Computed values

Task: estimate the r2SCAN+rVV10 result for a (10-12)-oriented surface of BFS [No. 158] (remark: may be polar).
Answer: surface energy 0.4 J/m2

Task: estimate the r2SCAN+rVV10 result for tantalum diselenide [No. 166].
Answer: calculated band gap 0.0 eV
When TaSe2 (P63/mmc) is measured, the band gap is 0 eV (a metal, no gap).

Q: What does r2SCAN (on a learned potential's structures, which DFT didn't relax again where its forces were small, with any size correction from that potential's own relaxations) give for O₁₆Sn₃Ta₄ [No. 217] (ion: H, by: interstitial, directions: 3)?
A: The migration barrier for interstitial H in all three directions is 0.76 eV.

Q: What does DD-r2SCANH give for Al4Si4C7 [R-3m]?
A: The excess of the least direct gap over the band gap by DD-r2SCANH is 0.72 eV.